| formula | symmetry | case | method | volume [Å³/atom] | lab value |
|---|---|---|---|---|---|
| YRu3Si2 | P6/mmm | - | GGA-PBEsol | 16 | - |
| LiAlNb2O6 | Pmm2 | - | r²SCAN | 12 | - |
| Si-XII | - | (0001)-plane biaxial strain: -2% | GGA-PBE | 18 | unstrained Si (Fd-3m): volume 20.02 Å³/atom (298 K, diffraction) |
| zircon-type LuPO4 | I41/amd | - | MACE-MPA-0+D3(BJ) (machine-learned potential) | 11 | volume 11.44 Å³/atom (298 K, diffraction) |
| BaPt3O6 | Cmmm | - | GGA-PBEsol | 13 | - |
| Ta5NbN6 | R3 | at 6 GPa | GGA-PBE | 13 | - |
| AlNi | R-3m | - | GGA-PBE | 13 | AlNi (Pm-3m): volume 11.96 Å³/atom (diffraction) |
| ordered Sc0.8In0.2N | R-3m | +1.5% axial strain in the [11-20] direction | GGA-PBEsol | 12 | - |
| NbP | I41md | +1% biaxial strain in the (001) plane | MS2 | 16 | - |
| ordered Mg0.25Zn0.75O | P3m1 | (0001)-plane biaxial strain: +2% | rigid-ion Morse (force field) | 12 | - |
| WCrO6 | P4/mmm | at 3 GPa | PET-OMat-S (machine-learned potential) | 14 | - |
| ScAl3O6 | R32 | ordering with R32 symmetry, 50% of pairs unlike | GGA-PBEsol | 9 | - |